First-principles data

tetragonal Ba<sub>2</sub>Sc<sub>8</sub>In<sub>2</sub>Ga<sub>2</sub>O<sub>3</sub> (No. 139); r²SCAN; atomic volume 20.8 Å³/atom
RaB2O4 (R3c); r2SCAN+rVV10; atomic volume 14.3 Å³/atom
trigonal Ba<sub>3</sub>Cu<sub>4</sub>P<sub>2</sub> (No. 164); vdW-DF-cx; atomic volume 23.0 Å³/atom
Cd2TeS (R3m); r²SCAN; atomic volume 30.1 Å³/atom
trigonal bismuth sulfoiodide (No. 164); r2SCAN+rVV10; atomic volume 32.7 Å³/atom [measured: BiSI (Pnma): volume = 29.62 Å³/atom (diffraction)]
K2Ti5N7 (R-3m); r²SCAN; atomic volume 11.4 Å³/atom
triclinic Zr<sub>3</sub>O<sub>5</sub>(TeO<sub>3</sub>) (No. 2); r²SCAN; atomic volume 12.3 Å³/atom
tetragonal La<sub>2</sub>OsC (No. 127); r²SCAN; atomic volume 26.5 Å³/atom
Cu2Au5In (I4/mmm); r²SCAN; atomic volume 16.6 Å³/atom
orthorhombic Nb<sub>3</sub>Co<sub>2</sub>Au<sub>3</sub> (No. 51); r²SCAN; atomic volume 15.9 Å³/atom
Mg2InN (P63/mmc); r²SCAN; atomic volume 18.0 Å³/atom
BiInSn6Te8 (R3m); r²SCAN; atomic volume 33.1 Å³/atom
Cd2O(CO3) (Pnma); HSE; atomic volume 13.2 Å³/atom
tetragonal Ti<sub>4</sub>Ge<sub>4</sub>AsTe<sub>3</sub> (No. 99); r²SCAN; atomic volume 18.7 Å³/atom
monoclinic Y<sub>2</sub>HfO<sub>5</sub> (No. 15); r²SCAN; atomic volume 13.6 Å³/atom
hexagonal Sn<sub>3</sub>BN<sub>3</sub> (No. 176); r²SCAN; atomic volume 17.2 Å³/atom
GdFeO3-type SmTiO<sub>3</sub>; r²SCAN; atomic volume 11.9 Å³/atom
Ga16Al15Si2As31 (R3m); HSEsol; atomic volume 22.4 Å³/atom
CsRbGa2S4 (C2/c); r²SCAN; atomic volume 27.7 Å³/atom
orthorhombic NaSr<sub>2</sub>Ir<sub>6</sub>B<sub>6</sub> (No. 70); r²SCAN; atomic volume 15.0 Å³/atom
YScIn14O24 (R3), no spin; r²SCAN; atomic volume 12.8 Å³/atom
shandite-type Ni<sub>3</sub>Sn<sub>2</sub>S<sub>2</sub> (No. 166); r²SCAN; atomic volume 16.4 Å³/atom [measured: volume = 16.19 Å³/atom (diffraction)]
orthorhombic ZnF<sub>2</sub>·H<sub>2</sub>O (No. 63); r²SCAN; atomic volume 8.8 Å³/atom
Sr6Mn2TiGe3O18 (P4mm); r²SCAN; atomic volume 11.1 Å³/atom